{"formula": "orthorhombic SnSiO₄", "sg": "Cmmm, #65", "case": "biaxially strained by -2% in the (001) plane", "xc": "DFT-PBE", "calculated band gap [eV]": 2.15}
{"formula": "CuZrH6", "sg": "R-3m", "xc": "DFT-r2SCAN", "remark": "doubtful: it includes the strain energy of another functional's geometry", "energy of formation [eV/atom]": 0.04}
{"formula": "monoclinic NbWN₂Br₂", "sg": "Cm, #8", "xc": "vdW-DF", "energy of formation [eV/atom]": -0.53}
{"formula": "rhombohedral intermetallic NiAu", "sg": "R-3m, #166", "xc": "DFT-PBEsol", "energy of formation [eV/atom]": 0.17}
{"formula": "Y2Re4SiGeC2", "sg": "Amm2", "case": "+2.4% biaxial strain in the (001) plane", "xc": "SevenNet-0 (machine-learned potential)", "volume [Å³/atom]": 16.3}
{"formula": "MgAgAs-type LuAuSn", "case": "at 3 GPa", "xc": "DFT-PBE", "volume [Å³/atom]": 23.8, "experiment": "LuAuSn (F-43m) at ambient pressure: volume = 23.58 Å³/atom (diffraction)"}
{"formula": "monoclinic intermetallic TaNbMo₂", "sg": "P2/m, #10", "case": "+3.6% uniaxial deformation along [100]", "xc": "PET-MAD-S 1.6 (machine-learned potential)", "volume [Å³/atom]": 16.9}
{"formula": "Hf3Sn", "sg": "Fm-3m", "xc": "PW91", "remark": "doubtful: the cell is unstable against strain in DFT", "elastic constant C11 [GPa]": 88.91, "elastic constant C12 [GPa]": 116.4, "elastic constant C44 [GPa]": 45.58}
{"formula": "orthorhombic stannous oxide (SnO)", "sg": "Pmn2₁, #31", "xc": "optB88-vdW", "bulk modulus [GPa]": 17, "experiment": "SnO (P4/nmm): bulk modulus = 35 GPa (powder, energy-dispersive X-ray diffraction under pressure)"}
{"formula": "chalcopyrite silver indium telluride", "xc": "DFT-HSE06", "calculated band gap [eV]": 0.52, "experiment": "band gap = 0.95 eV (chalcopyrite)"}
{"formula": "delta-titanium mononitride", "xc": "DFT-PBE", "remark": "without LO-TO splitting", "top optical phonon [cm-1]": 506}
{"formula": "GaSbP2", "sg": "P-4m2", "xc": "DFT-PBE", "density of states within about 0.2 eV of the Fermi level [states/eV per atom]": 0.456, "mean Fermi velocity [10⁵ m/s]": 5.142}
{"formula": "trigonal PbGe₂SnTe₅", "sg": "P3m1, #156", "case": "at 1 GPa", "xc": "DFT (LDA)", "remark": "doubtful", "density of states within about 0.2 eV of the Fermi level [states/eV per atom]": 0.506}
{"formula": "hexagonal MoSSe", "sg": "P-6m2, #187", "case": "P-6m2 atomic arrangement with 5% mixed pairs", "xc": "PET-OMAD-S+D3(BJ) (machine-learned potential)", "energy relative to the P-6m2 order with 30% unlike pairs [meV/atom]": 2.584}
{"formula": "orthorhombic zirconium tantalum titanium silicide ZrTaTi₂Si₄", "sg": "Pmm2, #25", "case": "at 12 GPa", "xc": "DFT-PBEsol", "volume [Å³/atom]": 14.3}
{"formula": "rhombohedral intermetallic Co₃Cu₃Al₂", "sg": "R-3m, #166", "case": "in the unit cell of Ru₃Cu₃Al₂", "xc": "DFT-PBE", "net moment [μB/atom]": 0.56}
{"formula": "alpha-CsCl", "sg": "Pm-3m", "case": "+0.5% biaxial strain in the (001) plane", "xc": "DFT-PBE", "mean electronic relative permittivity": 2.726, "experiment": "unstrained CsCl (Pm-3m): electronic permittivity = 2.6 (square of refractive index)"}
{"formula": "trigonal intermetallic Au₃Ag₂", "sg": "P-3m1, #164", "xc": "DFT-PBE", "density of states within about 0.2 eV of the Fermi level [states/eV per atom]": 0.283}
{"formula": "tetragonal hafnium molybdenum oxide HfMoO₅", "sg": "I4mm, #107", "xc": "DFT-r2SCAN", "remark": "doubtful: it includes the strain energy of another functional's geometry", "energy of formation [eV/atom]": -2.67}
{"formula": "monoclinic yttrium tantalate (YTaO₄)", "sg": "P2₁, #4", "case": "biaxially strained by +1% in the (010) plane", "xc": "DFT-PBE", "lattice constant a [Å]": 5.252, "lattice constant b [Å]": 5.186, "lattice constant c [Å]": 5.482, "density [g/cm³]": 7.497, "mean distance to the nearest neighbour [Å]": 2.045, "shortest distance from Ta to its first shell of neighbours [Å]": 1.952, "experiment": "unstrained YTaO4 (phase not stated): density = 7.5 g/cm³ (Nb-activated phosphor)"}
{"formula": "tungsten hafnium telluride WHfTe₄", "case": "two-dimensional crystal", "xc": "DFT (LDA)", "density of states within about 0.2 eV of the Fermi level [states/eV per atom]": 0.666}
{"formula": "orthorhombic lithium barium cobalt phosphide Li₃Ba₄Co₂P₆", "sg": "Cmcm, #63", "xc": "DFT-PBE", "volume [Å³/atom]": 23.8}
{"formula": "2H-ScCuO₂", "case": "at 3 GPa", "xc": "PET-OMat-S (machine-learned potential)", "volume [Å³/atom]": 12.8, "experiment": "ScCuO2 (P63/mmc) at ambient pressure: volume = 12.78 Å³/atom (11 K, diffraction)"}
{"formula": "orthorhombic InGaAsSb", "sg": "Pmm2, #25", "xc": "HSE06+D3(BJ)", "remark": "doubtful: the step to a band edge, which was taken from another method's bands, may not hold here", "calculated band gap [eV]": 0.00}